CuFeBr2I2 in P1
functional: PBEsol+SOC
largest on-site spin moment: 3.501 μ_B
maximum magnitude of the site-projected orbital moment: 0.090 μ_B

TlMnF3 in Pm-3m
functional: DFT (r2SCAN)
largest on-site spin moment: 4.577 μ_B
experiment: ordered moment 4.9 μB (cubic perovskite, for Mn, 4.2 K, neutron diffraction)

LaFeSe3 in Pnma, spins alternating (110) planes
functional: DFT (r2SCAN)
largest on-site spin moment: 3.584 μ_B
total energy with respect to the ferromagnetically initialised solution: -203.2 meV per Fe atom

trigonal BaFeSbO₆ in P312
functional: AM05
largest on-site spin moment: 2.244 μ_B

monoclinic UHf₂O₆ in C2/m
functional: PBEsol+SOC
largest on-site spin moment: 1.648 μ_B
maximum magnitude of the site-projected orbital moment: 3.016 μ_B

hematophanite (Pb₄Fe₃O₈Cl)
functional: hybrid DFT (HSE06)
largest on-site spin moment: 4.279 μ_B
experiment: ordered moment 3.94 μB (for Fe, 10 K, neutron powder diffraction)

tetragonal LaCrCl₂F₄ in I4/mmm, FM spin arrangement
functional: hybrid DFT (HSE06)
largest on-site spin moment: 2.876 μ_B

tetragonal Pd₉NiAg₂ in P4/mmm, biaxial ε_∥ = -3%, (001) plane
functional: DFT (r2SCAN)
remark: doubtful: the k-mesh, or the interpolation on it, may be too coarse
largest on-site spin moment: 1.057 μ_B

cubic Cs₂KMoBr₆ in Fm3̄m
functional: DFT (PBEsol)
remark: doubtful: two programs disagree under PBEsol
largest on-site spin moment: 2.383 μ_B

layered perovskite Rb₂MnF₄
functional: r2SCAN0
largest on-site spin moment: 4.665 μ_B

orthorhombic Mn₃HgS₄ in Pmm2, in the Cd₃HgS₄ lattice
functional: DFT (PBEsol)
largest on-site spin moment: 4.382 μ_B

cubic Mn₂CoZn in F4̄3m
functional: r2SCAN+rVV10
remark: not the ground state
largest on-site spin moment: 3.659 μ_B

rhombohedral AgNi₂IO₆ in R3, biaxial ε_∥ = +1%, (0001) plane
functional: GAM
remark: not the ground state
largest on-site spin moment: 1.550 μ_B

langasite-type Ba₃Fe₃Si₂TaO₁₄, ↑↑↓
functional: PBEsol+U
largest on-site spin moment: 3.698 μ_B
relative energy ΔE (FM start = 0): -32.06 meV per Fe atom

cubic Ba₂UNiO₆ in Fm3̄m
functional: Hartree-Fock
largest on-site spin moment: 1.901 μ_B

monoclinic Mg₂MnIBr₅ in Cm, ↑↓↑↓ spin stacking of (110) planes
functional: r2SCAN+rVV10
largest on-site spin moment: 4.593 μ_B
energy difference ΔE with respect to the ferromagnetically initialised state: -0.08 meV per Mn atom